DFT results

α-PbO2-type SnO2 (space group Pbcn), (001) surface, 7.9 Å film | HSE06@PBE | computed bandgap: 2.11 eV [experiment: SnO2 (Pbcn): band gap = 3.74 eV (film, optical transmission)]
M'-type yttrium orthotantalate, neutral oxygen vacancy (V_O) (3-fold site), 24-atom cell, from the pure elements | PBE (remark: doubtful: it includes the strain energy of another functional's geometry) | formation energy E_f: 6.38 eV
Mg3Al2Cd2 intermetallic (space group Cm) | r2SCAN (remark: doubtful: it includes the strain energy of another functional's geometry) | formation energy referenced to the C2/m phases of Mg3Al4 and Mg3Cd4: 39.42 meV/atom
CuNbO3 (copper niobium oxide) (space group R-3c), (11-20) slab, 10.3 Å film | PBE | computed direct band gap: 0.904 eV [experiment: bulk CuNbO3 (C2/m): smallest direct gap = 2.09 eV (powder, diffuse reflectance)]
SbAs7 (space group Pm), neutral arsenic vacancy (V_As) (site 4 of 7), 64-atom cell, Sb-rich | PBE+D3(BJ) | formation energy E_f: 1.30 eV
B4SbP3 (space group P-43m), neutral boron vacancy (V_B), 32-atom cell, from the pure elements | PBE | formation energy E_f: 1.61 eV
ordered Ba0.5Sr0.5TiO3 (space group I4mm) | PBE (remark: doubtful) | mh* (harmonic average over directions): 1.249 m0
Al2NP (space group R3m), Se substituting for P, under -1.5% of biaxial strain in the (0001) plane (on the ordered crystal's own axes), 1 in 7 | PBE | computed energy of the lowest unoccupied state relative to the highest occupied state: 0.000 eV